Simulation summary

According to HSE06 hybrid DFT, Nb2O4BrCl (No. 31) has a calculated lowest direct bandgap of 3.16 eV.
At the HSE06 hybrid DFT level, VO(AsO4) (No. 85) shows a calculated lowest direct bandgap of 3.89 eV.
At the HSE06+D3 level, Al2TeSe2 (No. 9) shows a calculated lowest direct bandgap of 1.80 eV, a mass per unit volume of 4.43 g/cm^3 and an energy above the convex hull of competing phases of 37 meV atom⁻¹.
According to HSE06 hybrid DFT, InGeTaO6 (P312) has a calculated lowest direct bandgap of 4.49 eV.
At the HSE06 hybrid DFT level, SnICl (No. 129) shows a calculated lowest direct bandgap of 2.93 eV.
According to HSE06 hybrid DFT, 2H-CdI2 (P-3m1) has a calculated lowest direct bandgap of 3.55 eV. Experiment gives CdI2 (P63mc) a smallest direct gap of 3.8 eV (at an unstated temperature, by optical reflectivity, on a single crystal).
According to r2SCAN meta-GGA, Cs5ScTh(AsO4)4 (P3m1) has a calculated lowest direct bandgap of 4.05 eV.
At the r2SCAN meta-GGA level, AcN (No. 225) shows a calculated lowest direct bandgap of 0.06 eV.
At the HSE06 hybrid DFT level, CsSbF6 (No. 148) shows a calculated lowest direct bandgap of 8.00 eV and a bandgap calculated with spin–orbit coupling (SOC) of 7.79 eV.
At the r2SCAN+rVV10 level, BaB4N4Te (P21/m) shows a calculated lowest direct bandgap of 1.42 eV.
At the r2SCAN+rVV10 level, RbKZrO3 (No. 12) shows a calculated lowest direct bandgap of 4.58 eV.
At the HSE06 hybrid DFT level, Ca2PCl (No. 166) shows a calculated lowest direct bandgap of 2.55 eV.
At the HSE06 hybrid DFT level, xenotime YPO4 (No. 141) shows a calculated lowest direct bandgap of 8.04 eV. Experimentally, it has a band gap of 8.1 eV.
According to HSE06 hybrid DFT, KSbO3 (No. 148) has a calculated lowest direct bandgap of 4.62 eV.
According to r2SCAN+rVV10, Ti(HPO3)2 (P-3) has a calculated lowest direct bandgap of 3.59 eV.
According to HSE06 hybrid DFT, TlLaTeSe (No. 156) has a calculated lowest direct bandgap of 2.13 eV.
According to HSE06 hybrid DFT, AcSi2P2N7 (No. 31) has a calculated lowest direct bandgap of 5.70 eV and a bandgap calculated with spin–orbit coupling (SOC) of 5.46 eV.
At the HSE06 hybrid DFT level, defect chalcopyrite HgGa2Se4 shows a calculated lowest direct bandgap of 1.86 eV. In experiments on HgGa2Se4 (I-4), the smallest direct gap is 1.95 eV (thiogallate, 300 K, optical).
At the r2SCAN meta-GGA level, WMoO6 (No. 62) shows a calculated lowest direct bandgap of 1.50 eV.
According to HSE06 hybrid DFT, K2PtS2 (Immm) has a calculated lowest direct bandgap of 3.05 eV.
At the HSE06 hybrid DFT level, NaYTiO4 (P4/nmm) shows a calculated lowest direct bandgap of 3.73 eV.
According to HSE06 hybrid DFT, AcSBr (P63mc) has a calculated lowest direct bandgap of 4.30 eV.
According to HSE06 hybrid DFT, TlBiCl6 (No. 146) has a calculated lowest direct bandgap of 3.16 eV.
According to HSE06 hybrid DFT, Na2HfCl6 (No. 14) has a calculated lowest direct bandgap of 5.55 eV.
At the HSE06+D3 level, MgSnI4 (No. 12) shows a calculated lowest direct bandgap of 2.72 eV, a mass per unit volume of 5.03 g/cm^3 and an energy above the convex hull of competing phases of 21 meV atom⁻¹.
At the HSE06 hybrid DFT level, Sr3Sb2O3 (No. 173) shows a calculated lowest direct bandgap of 2.34 eV.
According to HSE06 hybrid DFT, wurtzite ZnSe (P63mc) has a calculated lowest direct bandgap of 2.52 eV. When it is measured, the band gap is 2.8 eV (wurtzite, 0 K, direct).
At the DFT (PBEsol) level, Cs3Cd2Cl2F5 (No. 139) shows a calculated lowest direct bandgap of 3.55 eV.
According to HSE06+D3, SnS2 (No. 137) has a calculated lowest direct bandgap of 2.09 eV, a mass per unit volume of 4.08 g/cm^3 and an energy above the convex hull of competing phases of 108 meV atom⁻¹. Measurements on SnS2 (CdI2 type (C6), P-3m1) find a smallest direct gap of 2.88 eV (direct transition, optical absorption). Measurements on SnS2 (berndtite, P-3m1) find a density of 4.5 g/cm³ (synthetic).
According to HSE06 hybrid DFT, TlAlTe2 (No. 140) has a calculated lowest direct bandgap of 1.01 eV.
At the HSE06 hybrid DFT level, Tl2Si2O5 (P321) shows a calculated lowest direct bandgap of 4.02 eV.
At the HSE06 hybrid DFT level, Na2BaCaAs2 (No. 129) shows a calculated lowest direct bandgap of 0.95 eV.